- ordered Si0.5Ge0.5 in Pmma, +2.4% equibiaxial strain in (100): PBE (remark: doubtful: the gap is so narrow that the bands may be crossed or inverted) calculated bandgap energy 0.09 eV [experiment: Si0.5Ge0.5 (alloy, amorphous): optical gap = 1.43 eV (film, hydrogenated a-Si,Ge:H, about 50 at.% Ge, magnetron sputtered, Tauc plot)]
- tetragonal SiS2 in I-42d, -0.8% equibiaxial strain in (001): PBE cell parameter a 5.595 Å, c-axis lattice parameter 8.786 Å, mass per unit volume 2.227 g/cm3, mean distance to the closest neighbouring atom 2.152 Å, min. S–1NN distance 2.152 Å, maximum first-shell S–neighbour separation r_max 2.152 Å [experiment: unstrained SiS2 (I-42d): a = 5.42, c = 8.718 Å (X-ray diffraction); unstrained SiS2 (Ibam): density = 2 g/cm³]
- cubic CsPbBr3, +3% [110] uniaxial strain, lateral dimensions fixed: PBEsol (remark: doubtful: the result may have an error that comes from the set-up or the analysis) m_e* 0.22 m_e
- SnSi5C2Ge4 in Pm, -0.5% biaxial strain in the (001) plane: PBEsol cell parameter a 7.367 Å, unit-cell parameter b 3.040 Å, c-axis lattice parameter 9.423 Å, mass per unit volume 4.527 g/cm3, mean distance to the closest neighbouring atom 2.155 Å, min. Si–1NN distance 1.855 Å
- intermetallic RuCo7 in Amm2: SevenNet-l3i5 (machine-learned potential) mean atomic volume 11.4 Å³ per atom
- cobalt iridium silicide (Co2IrSi6) in I4/mmm: PBE (remark: without LO-TO splitting) ω_max(Γ) 395 cm-1
- NbW2ReS8 in Pmm2, -2.4% biaxial strain in the (010) plane, other dimensions held: GFN1-xTB (tight binding) (remark: doubtful: it relaxed to a cell whose proportions differ from the given one's by over 8%) mean density of states in a window of roughly ±0.4 eV centred on E_F 0.461 states/eV per atom, strain energy E_s 10.71 meV per atom, average in-plane stress (σ_xx + σ_yy)/2 (tensile > 0) -4.419 GPa
- rutile-type WO2, +1.2% equibiaxial strain in (001): PBEsol strain energy E_s 6.517 meV per atom, average in-plane stress (σ_xx + σ_yy)/2 (tensile > 0) 8.182 GPa